Calculated properties

[hybrid DFT (HSE06)] inverse perovskite La₃SnN: computed bandgap = 0.00 eV
[hybrid DFT (HSE06)] SrMgSi (strontium magnesium silicide) (P4/nmm): computed bandgap = 0.00 eV
[DFT (PBE)] Ca₉Ag intermetallic (Cmcm): computed bandgap = 0.00 eV
[DD-r2SCANH with spin-orbit coupling] α-germanium monosulfide: computed bandgap = 1.74 eV [experiment: band gap = 1.65 eV (orthorhombic, direct)]
[DFT (r2SCAN)] UNiC2 (Amm2): computed bandgap = 0.00 eV
[r2SCAN+rVV10] Cs₄CrP₃ (cesium chromium phosphide) (I4/m): computed bandgap = 0.00 eV
[r2SCAN+U] ordered VI₀.₅Br₂.₅ (Cm): computed bandgap = 1.05 eV
[DFT (r2SCAN)] Cu2PdF6 (P21): computed bandgap = 1.07 eV
[hybrid DFT (HSE06)] Ba₃MoO₆ (barium molybdenum oxide) (P-1): computed bandgap = 3.30 eV
[hybrid DFT (HSE06)] MgAs₂O₆ (P-31m): computed bandgap = 5.29 eV
[hybrid DFT (HSE06)] Ba₂CdPb intermetallic (Fm-3m): computed bandgap = 0.00 eV
[r2SCAN+U] CsCrBr₃ (cesium chromium tribromide) (C2/c): computed bandgap = 1.38 eV
[hybrid DFT (HSE06)] La₂Lu₄O₉ (lanthanum lutetium oxide) (C2/m): computed bandgap = 5.28 eV
[hybrid DFT (HSE06)] LiAlS₂ (lithium aluminum disulfide) (Pna2₁): computed bandgap = 5.31 eV
[r2SCAN+U] NaCrTc₂O₆ (sodium chromium technetium oxide) (R3): computed bandgap = 1.82 eV
[DFT (PBE)] CeRu2B2 (Fddd): computed bandgap = 0.00 eV
[r2SCAN+rVV10] ordered Cs₀.₅K₀.₅SrCl₃ (Immm): computed bandgap = 5.81 eV
[r2SCAN+rVV10] Cu₂HgS₂ (copper mercury sulfide) (C2/m): computed bandgap = 0.20 eV
[hybrid DFT (HSE06)] scheelite-type lutetium arsenate: computed bandgap = 5.93 eV
[GW (G0W0@r2SCAN)] ordered LiIn₀.₅Al₀.₅S₂ (I-4), start: r²SCAN: computed bandgap = 4.80 eV
[hybrid DFT (HSE06)] Li₂HfWO₆ (lithium hafnium tungsten oxide) (R3): computed bandgap = 4.66 eV
[PBE+D3] AsCl₇ (R3m): computed bandgap = 1.07 eV
[DFT (r2SCAN)] ZnVO3 (Pnma): computed bandgap = 1.31 eV
[hybrid DFT (HSE06)] NaSnP (sodium tin phosphide) (P6₃mc): computed bandgap = 1.03 eV [experiment: optical gap = 0.95 eV (from a Tauc plot for an indirect gap, at an unstated temperature, by diffuse reflectance)]